Computed values

Q: What does DFT-r2SCAN give for Co₃GaAl₃ intermetallic in R-3m, no. 166?
A: The volume is 12.8 Å³ per atom.

Task: estimate the r²SCAN+rVV10 result for Cu₃NbTe₂Se₂ in Cmm2, no. 35.
Answer: volume 23.9 Å³ per atom

Task: estimate the DFT-r2SCAN result for Hf₂(CN₂)N₂ in P-3m1, no. 164.
Answer: volume 12.3 Å³ per atom

Task: estimate the DFT-r2SCAN result for lead hexafluorozirconate (PbZrF₆) in Cmme, no. 67.
Answer: volume 14.1 Å³ per atom

Q: What does r²SCAN+rVV10 give for the cesium silver neptunium sulfide CsAgNpS₃ in Cmcm, no. 63?
A: The volume is 27.0 Å³ per atom.
Experimentally, it has a volume of 26.86 Å³/atom (100 K, diffraction).

Task: estimate the DFT-r2SCAN result for the sodium ruthenium hydride Na₃RuH₇ in P4₂/mnm, no. 136.
Answer: volume 10.7 Å³ per atom
Experimentally, it has a volume of 11.13 Å³/atom (diffraction).

Task: estimate the r²SCAN+rVV10 result for zinc trifluoromethanesulfonate (ZnC₂S₂O₆F₆) in R-3, no. 148.
Answer: volume 12.3 Å³ per atom

Q: What does DFT-r2SCAN give for the indium gallium fluoride In₂GaF₈ in C2/m, no. 12?
A: The volume is 12.5 Å³ per atom.

Task: estimate the r²SCAN+rVV10 result for titanium monofluoride (TiF) in R-3m, no. 166.
Answer: volume 12.9 Å³ per atom

Task: estimate the r²SCAN+rVV10 result for the strontium hafnium sulfide Sr₂HfS₄ in Pbam, no. 55.
Answer: volume 24.6 Å³ per atom

Task: estimate the DFT-r2SCAN result for BaYbSi₄N₇ in P6₃mc, no. 186.
Answer: volume 11.9 Å³ per atom

Q: What does DFT-r2SCAN give for Na5PuO6 in C2/m?
A: The volume is 12.7 Å³ per atom.

Task: estimate the r²SCAN+rVV10 result for the cobalt iron sulfide CoFeS₂ in Aem2, no. 39.
Answer: volume 17.7 Å³ per atom

Q: What does DFT-r2SCAN give for the magnesium cadmium zinc oxide Mg₃₀CdZnO₃₂ in P4/mmm, no. 123?
A: The volume is 9.4 Å³ per atom.

Q: What does DFT-r2SCAN give for ordered Mg₀.₅Zn₀.₅Se₀.₅S₀.₅ in P3m1, no. 156?
A: The volume is 22.8 Å³ per atom.

Q: What does r²SCAN+rVV10 give for Cs2CeI4Br2 in C2/m?
A: The volume is 42.9 Å³ per atom.

Q: What does DFT-r2SCAN give for La₂Cu₂O₂TeSe in P4mm, no. 99?
A: The volume is 19.3 Å³ per atom.

Task: estimate the DFT-r2SCAN result for CuGaGeS₄ in I-4, no. 82.
Answer: volume 20.1 Å³ per atom

Q: What does DFT-r2SCAN give for NaLi₂BP₂O₈ in P-1, no. 2?
A: The volume is 10.5 Å³ per atom.
In the lab, it shows a volume of 10.50 Å³/atom (293 K, diffraction).

Task: estimate the DFT-r2SCAN result for Fe2Si in P-3m1.
Answer: volume 10.6 Å³ per atom

Q: What does DFT-r2SCAN give for the magnesium manganese nitride MgMnN₂ in R-3m, no. 166?
A: The volume is 9.0 Å³ per atom.

Q: What does DFT-r2SCAN give for ordered Sr₀.₅Ca₀.₅SnO₃ in Pmn2₁, no. 31?
A: The volume is 12.8 Å³ per atom.

Q: What does r²SCAN+rVV10 give for RbPt2Se3 in R-3m?
A: The volume is 26.2 Å³ per atom.

Q: What does DFT-r2SCAN give for BaZn₃V₂O₈(OH)₂ in R-3m, no. 166?
A: The volume is 11.8 Å³ per atom.
Experimentally, it has a volume of 12.01 Å³/atom (293 K, diffraction).

Task: estimate the DFT-r2SCAN result for SrRh₂(P₂O₇)₂ in P-1, no. 2.
Answer: volume 12.0 Å³ per atom

Q: What does DFT-r2SCAN give for Ag6GeO4(SeO4) in I41/amd?
A: The volume is 14.4 Å³ per atom.

Task: estimate the DFT-r2SCAN result for Er3GaS6 in Cmc21.
Answer: volume 22.2 Å³ per atom
Experimentally, it has a volume of 21.75 Å³/atom (diffraction).

Task: estimate the DFT-r2SCAN result for YAlO3 in Imma.
Answer: volume 10.1 Å³ per atom
Experimentally, YAlO3 (P63/mmc) has a volume of 12.34 Å³/atom (diffraction).

Q: What does DFT-r2SCAN give for Sr2Ti7O16 in R-3?
A: The volume is 10.7 Å³ per atom.

Q: What does DFT-r2SCAN give for the strontium bismuth oxide Sr₂Bi₂O₅ in P2₁/c, no. 14?
A: The volume is 17.2 Å³ per atom.

Task: estimate the r²SCAN+U result for manganese(II) tetrafluoroborate (Mn(BF₄)₂) in Pnma, no. 62.
Answer: volume 11.5 Å³ per atom
As measured, Mn(BF4)2 (Pnma) has a volume of 11.58 Å³/atom (diffraction).

Task: estimate the DFT-r2SCAN result for the zinc beryllium sulfide ZnBeS₂ in Pna2₁, no. 33.
Answer: volume 16.8 Å³ per atom